Calculated properties

rev-vdW-DF2 gives a sheet of MoTe2 (two layers, parallel, Te over a hollow) (remark: doubtful) a binding energy per unit area between the two layers of 0.357 J/m².

r2SCAN+rVV10 predicts that SnGeSeS (space group Pm) has a mean S–neighbor distance (3 nearest neighbors) of 2.543 Å.

PBE+D3(BJ) gives a two-dimensional crystal of PtSSe (two monolayers in the same orientation, selenium above platinum) (remark: doubtful) an ionization potential of 6.09 eV.

PBE+D3(BJ) predicts that a two-dimensional crystal of SnSb2Se2Te2 (two monolayers in the same orientation, tellurium above tin) has a cell parameter a of 4.168 Å, a mean NN distance of 2.924 Å, a thickness between the outermost atoms of 24.25 Å and a centre-to-centre interlayer spacing of 13.64 Å.

MACE-MPA-0 (machine-learned potential) gives Fe2MnCoPd2Ni2 (space group No. 47) (2/2 SL) a formation energy from the elements of -0.02 eV/atom.

MACE-MPA-0 (machine-learned potential) predicts that NbVO4 (space group No. 31) (2/2 SL) has a shear modulus (VRH average) of 60.28 GPa, a Hill-averaged Young's modulus of 158.7 GPa, a Poisson's ratio (Hill) of 0.317, a polycrystalline longitudinal sound velocity of 6.761 km s⁻¹, an isotropic aggregate VS of 3.503 km s⁻¹ and a Debye characteristic temperature from elastic data of 514.1 K.

DFT-PBE predicts that NbW2CrP2 (space group P4mm) has a formation energy from the elements of -0.27 eV/atom.

PET-OMat-S (machine-learned potential) gives Al4P2AsSb (space group I-4) a Debye characteristic temperature from elastic data of 399.4 K.

PBEsol+D3 gives HgZnS2 (space group No. 160) a formation energy from the elements of -0.52 eV/atom.

DFT-r2SCAN gives CdHgO2 (space group P3m1) an atomic volume of 16.9 Å^3/atom. In the lab, CdHgO2 (C2/m) shows a volume of 15.04 Å³/atom (diffraction).

DFT-r2SCAN predicts that 6R-TaS2 has a N(E) within ~0.4 eV of EF of 0.494 states/eV per atom.

SevenNet-l3i5+D3(BJ) (machine-learned potential) predicts that a two-dimensional crystal of NiBr2 (bilayer, 180° twist, Br on top of Br) has a binding energy per unit area between the two layers of 0.178 J/m².

PBEsol+D3(BJ)+SOC predicts that a sheet of CuI (two layers, turned 180°, I over a hollow) has a conduction band minimum below the vacuum level of 2.90 eV.

DFT-PBEsol predicts that HfSnGeSiO8 (space group No. 65) (2/2 SL) has an atomic volume of 10.4 Å^3/atom.

LAK gives KLaBi (space group No. 44) (remark: doubtful: it includes the strain energy of another functional's geometry) a formation energy from the elements of -0.50 eV/atom.

GFN1-xTB (tight binding) gives CoNiSi4 (space group No. 123) (1/1 SL) an atomic volume of 14.1 Å^3/atom.